DFT results

When chalcopyrite MgSiN<sub>2</sub> is calculated with derived from diffusion Monte Carlo on cohesion (with LDA's fixed nodes) and from the RPA on formation and cohesion (on r2SCAN's orbitals), the RPA underbinding in the cohesive energy is 0.17 eV/atom.

We ran r2SCAN on TiCu<sub>3</sub>Si<sub>3</sub> (Cmcm) and found that its volume is 12.7 A^3/atom.

We ran r2SCAN on Mn<sub>3</sub>CoIr<sub>24</sub> (R-3m) (remark: the magnetic order is undecided) and found that its net spin moment is 0.00 μB/atom.

When the (001) surface of Fe<sub>6</sub>Ni<sub>2</sub>N (P4/mmm) is calculated with r2SCAN, the surface energy is 1.69 J m⁻².

We ran r2SCAN on Cu<sub>2</sub>ZrGeO<sub>6</sub> (P-1) and found that its formation energy per atom is -1.90 eV/atom.

When TlCuF<sub>6</sub> (Fm-3m) is calculated with the RPA on the rivals' mixture (on r2SCAN's orbitals), the RPA energy relative to competing phases is 70 meV per atom.

When the (02-21) surface of Al<sub>3</sub>O<sub>3</sub>N (R-3m) is calculated with r2SCAN, the surface energy is 2.20 J m⁻².

We ran r2SCAN on Li<sub>12</sub>AgTi<sub>5</sub>Si<sub>6</sub>O<sub>29</sub> (Cm) and found that its formation energy per atom is -2.78 eV/atom.

We ran r2SCAN on TiInC (Pmmn) and found that its formation energy per atom is -0.64 eV/atom.

When MnOs3 (P63/mmc) is calculated with r2SCAN, the density is 19.13 g/cm³, the cohesive energy E<sub>c</sub> is 6.86 eV/atom and the DOS at E<sub>F</sub> is 0.952 per eV per atom.

We ran r2SCAN+rVV10 on Be<sub>2</sub>SbO<sub>3</sub>F (R3) and found that its density is 4.16 g/cm³, its decomposition energy ΔE<sub>d</sub> (compound minus competing phases) is 57 meV per atom and its cohesive energy E<sub>c</sub> is 5.37 eV/atom.

When PtWSe<sub>3</sub> (P2<sub>1</sub>) is calculated with r2SCAN+rVV10, the net spin moment is 0.00 μB/atom.

When CaYMnC<sub>2</sub> (Pnma) is calculated with r2SCAN, the volume is 16.0 A^3/atom.

When Mg<sub>2</sub>Ga<sub>2</sub>PN<sub>5</sub> (Pca2<sub>1</sub>) is calculated with r2SCAN+rVV10, the volume is 11.0 A^3/atom.

We ran GW (G0W0@HSE06) on Rb<sub>4</sub>WS<sub>5</sub> (P2<sub>1</sub>) (start: HSE06) and found that its theoretical bandgap is 2.48 eV.

We ran r2SCAN+D4 on Ti<sub>2</sub>V (P-3m1) and found that its density is 4.93 g/cm³, its decomposition energy ΔE<sub>d</sub> (compound minus competing phases) is 38 meV per atom and its DOS at E<sub>F</sub> is 0.75 per eV per atom.

We ran r2SCAN on the (110) surface of Be13Si3B6C2 (I-43m) (remark: may be polar) and found that its surface energy is 1.96 J m⁻².

We ran RPBE on DyFe3Co2 (No. 191) (compare: mixture) (remark: 4f moments left out) and found that its maximum local magnetic moment (RPBE) is 2.58 μ_B.

When B1 ZnO is calculated with r2SCAN, the volume is 9.7 A^3/atom. Experiment gives ZnO (P63mc) a volume of 11.90 Å³/atom (293 K, diffraction).

When Re<sub>3</sub>C (R-3m) is calculated with r2SCAN, the compression modulus is 391 GPa.

When ZrSi<sub>2</sub>N<sub>4</sub> (P6<sub>1</sub>22) is calculated with r2SCAN, the net spin moment is 0.00 μB/atom.

When Rh<sub>2</sub>Sn<sub>6</sub>Ge (C2/m) is calculated with r2SCAN, the net spin moment is 0.00 μB/atom.

When Mg2VSe4F (C2/m) is calculated with r2SCAN+rVV10, the density is 4.48 g/cm³, the decomposition energy ΔE<sub>d</sub> (compound minus competing phases) is 230 meV per atom and the cohesive energy E<sub>c</sub> is 3.91 eV/atom.

When CaGe<sub>2</sub>Bi<sub>2</sub> (P6<sub>3</sub>/mmc) is calculated with r2SCAN, the net spin moment is 0.00 μB/atom.

When BaSm<sub>2</sub>MnHPO<sub>2</sub>F<sub>2</sub> (R3m) is calculated with r2SCAN, the compression modulus is 83 GPa.

We ran r2SCAN on the (10-1) surface of CuRh(SO<sub>4</sub>)<sub>2</sub> (C2/m) and found that its surface energy is 0.36 J m⁻².

When Y<sub>2</sub>MgCo<sub>5</sub>Ni<sub>4</sub> (R3m) is calculated with r2SCAN (remark: the magnetic order is undecided), the maximum local magnetic moment is 1.88 μ_B, the J<sub>s</sub> is 0.61 T, the magnitude of the spin polarisation P at the Fermi energy is 57 % and the energy advantage of parallel spin alignment over the best alternative arrangement is 1 meV per magnetic atom.

We ran AFQMC on cohesion (with the RPA's size correction) on ZnBe<sub>3</sub>Se<sub>4</sub> (P-43m) and found that its atomisation energy per atom calculated with AFQMC is 3.74 eV/atom and its relative correlation contribution to the cohesive energy is 31 %.

When B3 TiN is calculated with r2SCAN, the net spin moment is 0.00 μB/atom.

We ran the RPA on formation and cohesion (on r2SCAN's orbitals) on CaAlO(AsO<sub>4</sub>) (C2/c) and found that its ΔE<sub>f</sub>^RPA is -2.67 eV/atom and its cohesive energy in the random-phase approximation is 5.15 eV/atom.

We ran r2SCAN on SrCdI<sub>4</sub> (Cmcm) and found that its modulus of elasticity in shear is 5 GPa and its elastic modulus (E) is 12 GPa.

When orthorhombic perovskite TbFeO<sub>3</sub> is calculated with r2SCAN, the density is 7.75 g/cm³ and the decomposition energy ΔE<sub>d</sub> (compound minus competing phases) is -7 meV per atom. As measured, it has a density of 7.66 g/cm³ (orthorhombic perovskite).